Simulation summary

compound  space group  method  result  lab value
Ir2CaSi2  I4/mmm  r²SCAN  plasma energy 4.6 eV; root mean square Fermi speed 0.73 ×10⁶ m/s; states of both spins at Fermi level 0.25 per eV per atom; electron phonon coupling lambda 0.21; transport electron phonon coupling 0.22; phonon energy below which half of the transport coupling lies 20 meV  -
PdScSi  Pnma  r²SCAN  plasma energy 3.2 eV; root mean square Fermi speed 0.36 ×10⁶ m/s; coupling weighted logarithmic mean phonon energy 14 meV; coupling weighted root mean square phonon energy 19 meV; lambda times mean square phonon energy 220 meV²; phonon energy below which half of lambda lies 14 meV  -
Cu2SrSi2  I4/mmm  r²SCAN  plasma energy 5.8 eV; root mean square Fermi speed 0.85 ×10⁶ m/s; states of both spins at Fermi level 0.31 per eV per atom; electron phonon coupling lambda 0.30; transport electron phonon coupling 0.31; phonon energy below which half of the transport coupling lies 18 meV  -
Zn2Au2Pd  R-3m  PBEsol with spin–orbit coupling  plasma energy 6.6 eV; root mean square Fermi speed 1.10 ×10⁶ m/s; states of both spins at Fermi level 0.21 per eV per atom; electron phonon coupling lambda 0.28; transport electron phonon coupling 0.32; phonon energy below which half of the transport coupling lies 6.1 meV  -
SnRh  P213  PBEsol with spin–orbit coupling  plasma energy 1.8 eV; root mean square Fermi speed 0.29 ×10⁶ m/s; states of both spins at Fermi level 0.24 per eV per atom; electron phonon coupling lambda 0.14; transport electron phonon coupling 0.14; phonon energy below which half of the transport coupling lies 14 meV  -
Pd5Ba  P6/mmm  r²SCAN  plasma energy 4.2 eV; root mean square Fermi speed 0.38 ×10⁶ m/s; states of both spins at Fermi level 0.90 per eV per atom; electron phonon coupling lambda 0.38; transport electron phonon coupling 0.42; phonon energy below which half of the transport coupling lies 9.6 meV  -
L12-ordered Au3Cu  -  r²SCAN  plasma energy 7.5 eV; root mean square Fermi speed 1.11 ×10⁶ m/s; coupling weighted logarithmic mean phonon energy 8.5 meV; coupling weighted root mean square phonon energy 11 meV; lambda times mean square phonon energy 27 meV²; phonon energy below which half of lambda lies 9.6 meV  -
TiNi2Cu  Pmmn  r²SCAN  plasma energy 4.2 eV; root mean square Fermi speed 0.41 ×10⁶ m/s; states of both spins at Fermi level 0.49 per eV per atom; electron phonon coupling lambda 0.23; transport electron phonon coupling 0.22; phonon energy below which half of the transport coupling lies 22 meV  -
SmZn2  Imma  r²SCAN  plasma energy (a) 4.3 eV; plasma energy (b) 3.3 eV; plasma energy (c) 4.0 eV  -
PtLa5Se4  I4/mmm  r²SCAN  plasma energy 3.0 eV; root mean square Fermi speed 0.42 ×10⁶ m/s; states of both spins at Fermi level 0.56 per eV per atom; electron phonon coupling lambda 0.49; transport electron phonon coupling 0.51; phonon energy below which half of the transport coupling lies 8.9 meV  -
MAX-phase GaMo2C  -  r²SCAN  plasma energy 5.2 eV; root mean square Fermi speed 0.50 ×10⁶ m/s; coupling weighted logarithmic mean phonon energy 20 meV; coupling weighted root mean square phonon energy 31 meV; lambda times mean square phonon energy 830 meV²; phonon energy below which half of lambda lies 19 meV  -
V2P  Pnma  r²SCAN  plasma energy (a) 4.0 eV; plasma energy (b) 3.5 eV; plasma energy (c) 3.5 eV  -
CuNi3Sr2Si2  P3m1  r²SCAN  plasma energy (a) 6.4 eV; plasma energy (c) 0.81 eV  -
Zn3Pt2Pd  P4/mmm  PBEsol with spin–orbit coupling  plasma energy (a) 6.2 eV; plasma energy (c) 8.0 eV  -
CeCo4B4-type Rh4YB4  -  r²SCAN  plasma energy 3.8 eV; root mean square Fermi speed 0.36 ×10⁶ m/s; states of both spins at Fermi level 0.50 per eV per atom; electron phonon coupling lambda 1.04; transport electron phonon coupling 1.07; phonon energy below which half of the transport coupling lies 15 meV  electron–phonon coupling constant = 0.69 (by McMillan's formula, from Tc and Debye temperature)
Al6AuCuY2  P4mm  r²SCAN  plasma energy 4.3 eV; root mean square Fermi speed 0.74 ×10⁶ m/s; states of both spins at Fermi level 0.24 per eV per atom; electron phonon coupling lambda 0.25; transport electron phonon coupling 0.26; phonon energy below which half of the transport coupling lies 15 meV  -